1. boron nitride [Fmm2], +4.5% biaxial strain in the (010) plane, other dimensions held: mBJ calculated smallest direct gap 5.967 eV [observed: BN (hexagonal (h-BN), P63/mmc): smallest direct gap = 6.45 eV (film, doped, 300 K, photocurrent excitation spectroscopy)]
2. indium monobromide [Pm-3m]: PET-MAD-S 1.6 (machine-learned potential) formation energy -0.8 eV/atom [observed: InBr (Cmcm): formation enthalpy = -175.3 kJ/mol (298 K)]
3. Cd3Sn2MgS6 [P4mm]: rVV10 (remark: doubtful) density of states within about 0.4 eV of the Fermi level 0.128 states/eV per atom
4. NaBe2Ge2 [P4/nmm]: PBE+D3 (remark: doubtful) density of states within about 0.2 eV of the Fermi level 0.249 states/eV per atom